1. LAH (space group P-43m, cubic), (110) facet, film 14.2 angstroms in thickness: GGA-PBEsol geometric slab thickness excluding atomic radii 14.15 Å, separation of the closest pair of atoms 1.603 Å
2. BiVC2 (space group P63mc), sheet, 2 layers: PBE+D3(BJ) (remark: doubtful) electron work function 5.72 eV
3. S2 Ti1 V1, film, in (010) orientation,, ~12 Å thick, indexed on the ordered crystal's axes, outermost Ti replaced by Zr: GGA-PBEsol average nearest-neighbor distance ⟨d_NN⟩ 2.355 Å, z_max − z_min of the atomic positions 10.96 Å, distance from a substituent to the closest unsubstituted atom of the slab 2.392 Å
4. Hf2 O8 Ti1 Zr1 (space group Pm, monoclinic), V_O^{×} center (next to 1 Hf and 2 Zr), simulation box of 24 atoms: HSE calculated widest DOS gap near the Fermi level E_F 3.533 eV, calculated electronic gap between occupied and empty levels 0.831 eV
5. wurtzite magnesium telluride (space group P63mc, hexagonal), (10-10) facet, film 4.0 angstroms in thickness: GGA-PBE ionisation energy 5.81 eV
6. fluorite-type cobalt disilicide: rVV10 calculated electronic band gap 0.00 eV
7. SrMg2N2 (space group P-3m1): GGA-PBE cell length a 3.639 Å, lattice parameter c 6.393 Å, crystallographic density D_x 3.719 g/cc, average nearest-neighbor distance ⟨d_NN⟩ 2.293 Å, separation of the closest pair of atoms 2.177 Å [experiment: a = 3.622, c = 6.359 Å]
8. chromium(III) telluride (space group R-3, rhombohedral): LDA (remark: doubtful) electronic density of states near the Fermi level (within about 0.4 eV) 0.569 states/eV per atom
9. WGeSi (space group Fmm2), neutral Ge-on-Si antisite (next to 3 Ge, 2 Si and 5 W), 27-atom cell: GGA-PBE mean radial displacement of the defect's first coordination shell (positive outward) 0.022 Å, largest displacement of a host atom 0.033 Å
10. Janus PtSSe: LDA ΔH_f -0.47 eV/atom
11. CaY2Te2Se2 (space group P2/m): r²SCAN mean atomic volume 31.9 Å³ per atom
12. HfO2, (010) film, about 8 Å thick, with W for the outermost Hf: GGA-PBEsol average nearest-neighbor distance ⟨d_NN⟩ 1.953 Å, z_max − z_min of the atomic positions 6.215 Å, distance from a substituent to the closest unsubstituted atom of the slab 1.801 Å
13. B2 potassium chloride (space group Pm-3m, cubic): GGA-PBE calculated E_g (direct) 5.011 eV [experiment: KCl (Fm-3m): band gap = 8.7 eV]
14. TiH (space group Fm-3m), Hf substituting for Ti, 1 in 16: GGA-PBEsol electronic density of states near the Fermi level (within about 0.4 eV) 0.852 states/eV per atom
15. khatyrkite (Al2Cu): GGA-PBE electronic density of states near the Fermi level (within about 0.2 eV) 0.349 states/eV per atom
16. zirconium mononitride (space group I4/mmm, tetragonal), with -0.75% equibiaxial strain applied parallel to (001): GGA-PBE cell length a 3.224 Å, lattice parameter c 4.612 Å